[PET-OMat-S (machine-learned potential)] ordered Ga0.75Al0.25P0.25As0.75 (P3m1, #156): modulus of rigidity (Hill average) = 40.55 GPa, Young's modulus E in the Hill approximation = 100.6 GPa, stiffness matrix element C11 = 123.3 GPa, stiffness matrix element C12 = 42.76 GPa, stiffness matrix element C13 = 26.62 GPa, stiffness matrix element C33 = 143.9 GPa
[MACE-MPA-0 (machine-learned potential)] ordered Mg0.4Hg0.6S0.2Se0.8 (R3m, #160): stiffness matrix element C44 = 11.80 GPa, Poisson's ratio (Hill) = 0.351, speed of sound (longitudinal, polycrystalline) = 3.232 km s⁻¹, shear sound speed (polycrystalline) = 1.548 km s⁻¹, θD from elastic constants = 169.3 K
[DFT (PBEsol)] ScMnGe (P4/nmm, #129): density of states within about 0.2 eV of the Fermi energy = 0.673 states/eV per atom, near-EF spin polarization = -17.98 %, modulus of rigidity (Hill average) = 65.57 GPa, Young's modulus E in the Hill approximation = 165.9 GPa, maximum site-projected spin moment = 2.129 μ_B, ΔE relative to P-62m = -2.56 meV/atom
[DFT (PBEsol)] Os4IrCoSi2 (P-4m2, #115) (remark: without LO-TO splitting): highest phonon wavenumber at q = 0 (without LO–TO splitting) = 280 cm⁻¹
[PET-OMat-S (machine-learned potential)] Au4In3Sb (Cmmm, #65): modulus of rigidity (Hill average) = 12.18 GPa, Young's modulus E in the Hill approximation = 34.48 GPa, Poisson's ratio (Hill) = 0.416, speed of sound (longitudinal, polycrystalline) = 2.776 km s⁻¹, shear sound speed (polycrystalline) = 1.053 km s⁻¹, θD from elastic constants = 123.8 K
[hybrid DFT (HSE06)] ordered TiTa0.5Nb0.5NiGe5 (I4/mmm, #139) (remark: doubtful: it includes the strain energy of another functional's geometry): formation energy per atom = -0.04 eV per atom
[PBEsol+DMFT] Na3Mn2BiO6 (C2, #5), +2.25% biaxial (001) strain at constant perpendicular cell length: maximum long-time d-shell magnetic moment in the paramagnetic phase = 3.924 μ_B, largest instantaneous d-shell magnetic moment = 3.996 μ_B
[vdW-DF2] CoPd3 (P6_3/mmc, #194): density of states within about 0.2 eV of the Fermi energy = 1.304 states/eV per atom, near-EF spin polarization = -77.00 %, maximum site-projected spin moment = 2.116 μ_B [experimental value: CoPd3 (phase not stated): ordered moment = 2 μB (for Co, neutron diffraction)]
[hybrid DFT (HSE06)] In2Ga3Al2Sb7 (R3m, #160): volume = 30.8 Å^3/atom
[hybrid DFT (HSE06)] ordered Cd0.25Hg0.25Zn0.5S (I-42m, #121), -1% strain applied along the [001] axis: calculated minimum direct band gap = 2.058 eV, elastic strain energy = 0.374 meV/atom, uniaxial normal stress (compression negative) = -0.433 GPa
[DFT (PBEsol)] NbW6 (C2/m, #12): density of states within about 0.2 eV of the Fermi energy = 0.380 states/eV per atom
[DFT (PBEsol)] SrCd2As2 (P-3m1), -0.8% uniaxial strain along [0001] (remark: doubtful: the gap is so narrow that the bands may be inverted): harmonic mean of the directional hole effective masses = 0.052 m_e
[DFT (PBEsol)] ordered K0.2Na0.8I (Immm, #71): lowest Γ-point phonon frequency excluding acoustic modes (imaginary reported as negative) = 31.37 cm⁻¹, mean clamped-ion dielectric constant = 3.358, n_avg (long-wavelength limit, mean over directions) = 1.833
[SOGGA] Sc4AsTe2Se (I4/mmm): density of states within about 0.2 eV of the Fermi energy = 0.477 states/eV per atom
[PBEsol+DMFT] Ta2Co (I4/mcm, #140), -1.6% strain applied along the [001] axis: maximum long-time d-shell magnetic moment in the paramagnetic phase = 0.065 μ_B, largest instantaneous d-shell magnetic moment = 1.435 μ_B, m*/m_band = 1.078
[PBE0-1/3] MgAg2SnTe4 (C2, #5): calculated bandgap energy = 2.30 eV
[hybrid DFT (HSE06)] InAl2B2BiSb4 (Imm2, #44) (remark: doubtful: it includes the strain energy of another functional's geometry): formation energy per atom = 0.18 eV per atom
[HSE12] Hg3BeTe4 (R3m, #160): calculated bandgap energy = 0.78 eV
[WC] ZrTiVN3 (P3m1, #156): density of states within about 0.2 eV of the Fermi energy = 0.524 states/eV per atom
[r2SCAN+D3(BJ)] copper peroxide (R-3m, #166): lowest Γ-point phonon frequency excluding acoustic modes (imaginary reported as negative) = 259.0 cm⁻¹
[DFT (r2SCAN)] BaGe3Te4 (Pm, #6), (100) in-plane biaxial strain of -0.75%: CBM effective mass = 0.28 m_e
[hybrid DFT (HSE06)] CaLaAlSn (Amm2), on the lattice of CaLaGaSn: shear sound speed (polycrystalline) = 2.644 km s⁻¹, θD from elastic constants = 282.9 K
[DFT (PBEsol)] CdHf2Mo (P4/mmm, #123): formation energy per atom = -0.13 eV per atom
[PET-OMat-S (machine-learned potential)] Cr2Se3 (P-31c): volume = 20.6 Å^3/atom [experimental value: Cr2Se3 (R-3): volume = 19.49 Å³/atom (diffraction)]